DFT results

GW (G0W0@PBEsol) gives Sc2InN3 (No. 164) a calculated lowest direct bandgap of 3.144 eV. HSE06@PBE predicts that defect chalcopyrite CdAl2S4 (I-4) (at 6 GPa) has a calculated lowest direct bandgap of 4.221 eV. In experiments on CdAl2S4 (tetragonal, I-4) at ambient pressure, the band gap is 4.2 eV (approximate). DFT-LDA gives ZnV2O6 (C2/m) (+2.4% biaxial strain in the (100) plane, other dimensions held) (remark: doubtful: this method may have relaxed the cell to another structure than the given one) a calculated lowest direct bandgap of 2.336 eV. HSE06@PBE gives HfGe2SiO8 (No. 47) (under uniaxial strain of +0.5% in the [001] direction) a calculated lowest direct bandgap of 3.451 eV. HSE06@PBE predicts that Ge2CO6 (No. 5) (+3% [010]/[100] shear strain) has a calculated lowest direct bandgap of 5.797 eV. GW (G0W0@PBE) gives Al3P2As (No. 44) (under biaxial strain of +1.6% in the (001) plane) a calculated lowest direct bandgap of 2.340 eV. HSE06@PBE predicts that ordered Ge1.5Si1.5N4 (No. 5) (under uniaxial strain of -3% in the [001] direction) has a calculated lowest direct bandgap of 4.416 eV. HSE06@PBE gives SnSiO4 (I41md) (+2.4% biaxial strain in the (001) plane) a calculated lowest direct bandgap of 4.202 eV. HSE06@PBE predicts that sodium thioarsenate (No. 217) (with the lattice vectors of Na3PS4) has a calculated lowest direct bandgap of 2.480 eV. HSE06@PBE gives tellurium dioxide (No. 19) a calculated lowest direct bandgap of 4.272 eV. When TeO2 (alpha-TeO2 (paratellurite), P41212) is measured, the smallest direct gap is 3.79 eV (powder, diffuse reflectance spectroscopy). GLLB-SC gives Cd5HgS6 (No. 156) a calculated lowest direct bandgap of 1.650 eV. r²SCAN predicts that Zn3S2Te (I-4m2) (-3% biaxial strain in the (001) plane) has a calculated lowest direct bandgap of 1.560 eV.